Computed values

Q: What does rMGGAC give for SrTe [#194]?
A: The theoretical electronic band gap is 2.67 eV.
Measurements on SrTe (Fm-3m) find a smallest direct gap of 3.6 eV (optical spectroscopy).

Q: What does HSE06 give for Zr2W [C2/m]?
A: The theoretical electronic band gap is 0.00 eV.

Task: estimate the AM05 result for MgO [P3m1] (+2.4% shear strain between [1-100] and [11-20]).
Answer: theoretical electronic band gap 3.29 eV
As measured, unstrained MgO (rock-salt, Fm-3m) has a band gap of 7.8 eV (approximate).

Task: estimate the rev-vdW-DF2 result for Sr2MgZnN [#123].
Answer: theoretical electronic band gap 0.00 eV

Task: estimate the PBEsol result for KIrS2 [#194].
Answer: theoretical electronic band gap 1.07 eV

Q: What does DD-RSH-CAM give for Cd3Al2Se6 [R3]?
A: The theoretical electronic band gap is 2.90 eV.

Task: estimate the HLE17 result for Sc3InN4 [I4/mmm].
Answer: theoretical electronic band gap 1.07 eV

Task: estimate the HSE06 result for AgCuZn2 [Pmm2].
Answer: theoretical electronic band gap 0.00 eV

Q: What does HSE06 give for BaGeO [R-3m]?
A: The theoretical electronic band gap is 0.00 eV.

Task: estimate the SG4 result for MgSO4 [#141].
Answer: theoretical electronic band gap 5.79 eV

Task: estimate the HISS+SOC result for MoB4 [#194].
Answer: theoretical electronic band gap 0.00 eV

Task: estimate the r2SCANh result for CuAlS2 [P63/mmc] (+1.2% uniaxial strain along [11-20]).
Answer: theoretical electronic band gap 2.39 eV
In the lab, unstrained CuAlS2 (chalcopyrite, I-42d) shows a band gap of 3.5 eV (298 K).

Q: What does r2SCAN give for GaAlSb2 [#156] (-1% uniaxial strain along [0001])?
A: The theoretical electronic band gap is 0.46 eV.

Q: What does HSE06 give for Mg2SiO4 [P-3m1] (+2.4% uniaxial strain along [1-100], other dimensions held)?
A: The theoretical electronic band gap is 6.50 eV.
Experiment gives unstrained Mg2SiO4 (forsterite, Pnma) a band gap of 8.4 eV (single crystal).

Task: estimate the HSE03 result for TiAs [#194] (at 5 GPa).
Answer: theoretical electronic band gap 0.00 eV

Q: What does HSE06 give for Cu2ZnSnSeS3 [Cm]?
A: The theoretical electronic band gap is 0.94 eV.